Computed values

Calculations on B11 TiAg [#129] with GGA-PBEsol yield a volume of 17 Å³ per atom. Experiment gives TiAg (P4/mmm) a volume of 17.17 Å³/atom (diffraction).
Calculations on monoclinic InGaAl₂SbAs₃ [#8] with HSE06 yield a volume of 26 Å³ per atom.
Calculations on tetragonal CsCdP [#129] with HSE06 yield a volume of 30 Å³ per atom.
Calculations on orthorhombic PbBeSnTe₃ [#44] with HSEsol yield a volume of 28 Å³ per atom.
Calculations on rhombohedral W₃N₂ [#166] with GGA-PBEsol yield a volume of 11 Å³ per atom.
With r²SCAN+D3(BJ), we obtain for 3R-WS₂ (-1.2% strain applied along the [1-100] axis) a volume of 18 Å³ per atom. Measurements on unstrained WS2 (R3m) find a volume of 17.74 Å³/atom (diffraction).
Calculations on trigonal WTiSe₃Te [#156] ((0001) biaxial strain, ε = -4.5%) with rVV10 yield a volume of 22 Å³ per atom.
With r²SCAN, we obtain for SiSn [Pmm2] a volume of 27 Å³ per atom.